Calculated properties

[PBEsol] AgAuRe2O8 in I-4 (remark: doubtful): mean electronic relative permittivity = 6.534, long-wavelength refractive index (mean over directions) = 2.556
[PBE+D3(BJ)] zirconium tetrachloride in P2/c: mean electronic relative permittivity = 3.340
[r2SCAN] tetragonal SrTiO3 in I4/mcm: mean electronic relative permittivity = 5.652, long-wavelength refractive index (mean over directions) = 2.377 [experiment: SrTiO3 (Pm-3m): electronic permittivity 6.1 (from refractive index squared), refractive index 2.41 (visible light)]
[PBEsol] villiaumite (sodium fluoride): mean electronic relative permittivity = 1.883, long-wavelength refractive index (mean over directions) = 1.372, birefringence (extraordinary less ordinary index) = 0.000 [experiment: electronic permittivity 1.74 (rocksalt, long-wavelength electronic), refractive index 1.3255 (at 589 nm, 293 K)]
[PBE] Y2LuScO6 in R3: mean electronic relative permittivity = 4.266, long-wavelength refractive index (mean over directions) = 2.065, birefringence (extraordinary less ordinary index) = -0.061
[PBEsol] KCdCl3 in Pm-3m: mean electronic relative permittivity = 3.305, long-wavelength refractive index (mean over directions) = 1.818, birefringence (extraordinary less ordinary index) = 0.000 [experiment: KCdCl3 (Pnma): refractive index 1.7 (powder, at 589 nm, least principal value, grain immersion in white light)]
[PBE] HfZrTi2O8 in P-4m2: mean electronic relative permittivity = 6.735
[PBEsol] Cs2PtClF5 in I4mm: mean electronic relative permittivity = 2.508, long-wavelength refractive index (mean over directions) = 1.584, birefringence (extraordinary less ordinary index) = 0.031
[r2SCAN+D3(BJ)] SnSi2GeO8 in P1: mean electronic relative permittivity = 2.589, long-wavelength refractive index (mean over directions) = 1.609
[PBE] KRbHfCl6 in F-43m: mean electronic relative permittivity = 2.732, long-wavelength refractive index (mean over directions) = 1.653, birefringence (extraordinary less ordinary index) = 0.000
[PBEsol] YInGa2Al2N6 in P1: mean electronic relative permittivity = 5.948, long-wavelength refractive index (mean over directions) = 2.439
[PBEsol] wurtz-stannite Li2CdSnS4: mean electronic relative permittivity = 5.149, long-wavelength refractive index (mean over directions) = 2.269
[PBEsol] Al2GaF9 in P-3m1: mean electronic relative permittivity = 1.982, long-wavelength refractive index (mean over directions) = 1.408, birefringence (extraordinary less ordinary index) = 0.000
[PBEsol] MgHgS2 in P-4m2 (remark: doubtful): mean electronic relative permittivity = 6.441, long-wavelength refractive index (mean over directions) = 2.538
[PBEsol] GeSn2Si3N8 in Pm: mean electronic relative permittivity = 5.154, long-wavelength refractive index (mean over directions) = 2.270
[PBEsol] Sn2SiGeO8 in Immm: mean electronic relative permittivity = 4.342
[PBEsol] Cd3F2Br3Cl in Fmm2: mean electronic relative permittivity = 3.277
[PBE] LiCuClBr in P3m1: mean electronic relative permittivity = 3.804, long-wavelength refractive index (mean over directions) = 1.950
[PBEsol] K3TaO8 in I-42m: mean electronic relative permittivity = 2.759, long-wavelength refractive index (mean over directions) = 1.661, birefringence (extraordinary less ordinary index) = 0.015
[PBEsol] CaF2 in Fm-3m: mean electronic relative permittivity = 2.315, long-wavelength refractive index (mean over directions) = 1.522, birefringence (extraordinary less ordinary index) = 0.000 [experiment: electronic permittivity 2.06 (fluorite, at optical frequencies), refractive index 1.4339 (fluorite, at 589 nm); CaF2 (Fm-3m): size of the birefringence 0.0025 (evaporated film, from columnar microstructure, optic axis normal to film)]
[PBE] Na7LiSe4 in P-43m: mean electronic relative permittivity = 3.963, long-wavelength refractive index (mean over directions) = 1.991, birefringence (extraordinary less ordinary index) = 0.000
[PBEsol] HfZr5N8 in I-4: mean electronic relative permittivity = 7.255, long-wavelength refractive index (mean over directions) = 2.694
[PBEsol+D3(BJ)] AlBN2 in P-4m2: mean electronic relative permittivity = 4.877
[PBE] ScGaN2 in C2/m: mean electronic relative permittivity = 9.786, long-wavelength refractive index (mean over directions) = 3.128